wurtzite-derived Mg$_2$PN$_3$ by r2SCAN meta-GGA (remark: without LO-TO splitting) => top zone-centre optical mode 1002 cm⁻¹
La4Mn5Si4O22 (C2/m) by r2SCAN+U (remark: without LO-TO splitting) => top zone-centre optical mode 1090 cm⁻¹
Mg2FePtO6 (R3) by r2SCAN+U (remark: without LO-TO splitting) => top zone-centre optical mode 655 cm⁻¹
LiH$_3$As$_2$O$_7$ (C2/m) by r2SCAN meta-GGA (remark: without LO-TO splitting) => top zone-centre optical mode 3553 cm⁻¹
strontium indium fluoride SrIn$_2$F$_6$ (C2/c) by r2SCAN meta-GGA (remark: has imaginary modes; without LO-TO splitting) => top zone-centre optical mode 495 cm⁻¹
TlCu$_2$O$_2$(SeO$_4$)$_2$ (C2/m) by r2SCAN meta-GGA (remark: has imaginary modes; without LO-TO splitting) => top zone-centre optical mode 949 cm⁻¹
gold indium selenide AuIn$_5$Se$_8$ (F$\bar{4}$3m) by r2SCAN+rVV10 (remark: without LO-TO splitting) => top zone-centre optical mode 233 cm⁻¹
silicon dioxide (P2$_1$/c) by r2SCAN meta-GGA (remark: without LO-TO splitting) => top zone-centre optical mode 1215 cm⁻¹ [measured: SiO2 (rutile (stishovite), P42/mnm): highest zone-centre phonon = 967 cm⁻¹ (Raman scattering)]
AgIn5S8 (P-42m) by r2SCAN+rVV10 (remark: without LO-TO splitting) => top zone-centre optical mode 357 cm⁻¹
Rb$_3$Se$_2$S (P$\bar{6}$2m) by r2SCAN+rVV10 (remark: without LO-TO splitting) => top zone-centre optical mode 474 cm⁻¹
silver palladium zirconium fluoride AgPdZr$_2$F$_{11}$ (C2/m) by r2SCAN meta-GGA (remark: has imaginary modes; without LO-TO splitting) => top zone-centre optical mode 616 cm⁻¹
tungstic oxide (Pbcn) by r2SCAN meta-GGA (remark: has imaginary modes; without LO-TO splitting) => top zone-centre optical mode 1077 cm⁻¹
Dy3NiGaSe7 (P63) by r2SCAN meta-GGA (remark: without LO-TO splitting) => top zone-centre optical mode 272 cm⁻¹
CaGa$_2$Sb$_2$O$_7$ (R32) by r2SCAN meta-GGA (remark: without LO-TO splitting) => top zone-centre optical mode 874 cm⁻¹
Ba$_5$Ta$_2$O$_9$Cl$_2$ (P6$_3$/mmc) by r2SCAN meta-GGA (remark: has imaginary modes; without LO-TO splitting) => top zone-centre optical mode 833 cm⁻¹
BiCdSe$_2$Br (Pnma) by r2SCAN+rVV10 (remark: without LO-TO splitting) => top zone-centre optical mode 203 cm⁻¹
AIS (R$\bar{3}$m) by r2SCAN meta-GGA (remark: without LO-TO splitting) => top zone-centre optical mode 377 cm⁻¹
delta-MoN (P63mc) by r2SCAN meta-GGA (remark: has imaginary modes; without LO-TO splitting) => top zone-centre optical mode 646 cm⁻¹
TiMoF6 (C2/m) by r2SCAN+U (remark: has imaginary modes; without LO-TO splitting) => top zone-centre optical mode 652 cm⁻¹
Ag3CuI4 (I-42m) by r2SCAN+rVV10 (remark: without LO-TO splitting) => top zone-centre optical mode 141 cm⁻¹
Ni$_7$Pt intermetallic (Fm$\bar{3}$m) by r2SCAN meta-GGA (remark: without LO-TO splitting) => top zone-centre optical mode 298 cm⁻¹
Ca$_2$AsI (R$\bar{3}$m) by r2SCAN+rVV10 (remark: without LO-TO splitting) => top zone-centre optical mode 237 cm⁻¹
Sb$_2$SeS$_2$ (Pnma) by r2SCAN+rVV10 (remark: has imaginary modes; without LO-TO splitting) => top zone-centre optical mode 307 cm⁻¹
copper chromium fluoride CuCrF$_5$ (C2/c) by r2SCAN+U (remark: without LO-TO splitting) => top zone-centre optical mode 655 cm⁻¹
Ag2PdO2 (Immm) by r2SCAN meta-GGA (remark: without LO-TO splitting) => top zone-centre optical mode 474 cm⁻¹
Sm$_2$SCl$_4$ (C2/c) by r2SCAN meta-GGA (remark: without LO-TO splitting) => top zone-centre optical mode 308 cm⁻¹
SVPO (C2/m) by r2SCAN meta-GGA (remark: has imaginary modes; without LO-TO splitting) => top zone-centre optical mode 1063 cm⁻¹
IrBr3 (C2/m) by r2SCAN+rVV10 (remark: without LO-TO splitting) => top zone-centre optical mode 225 cm⁻¹
MgCd3O4 (Pmmm) by r2SCAN meta-GGA (remark: without LO-TO splitting) => top zone-centre optical mode 501 cm⁻¹
manganese iron sulfide MnFeS$_2$ (P$\bar{4}$m2) by r2SCAN+rVV10 (remark: without LO-TO splitting) => top zone-centre optical mode 328 cm⁻¹
Pt$_2$GeO$_6$ (C2/m) by r2SCAN+rVV10 (remark: without LO-TO splitting) => top zone-centre optical mode 635 cm⁻¹
Pd2TbGe2 (I4/mmm, tetragonal) by r2SCAN meta-GGA (remark: without LO-TO splitting) => top zone-centre optical mode 264 cm⁻¹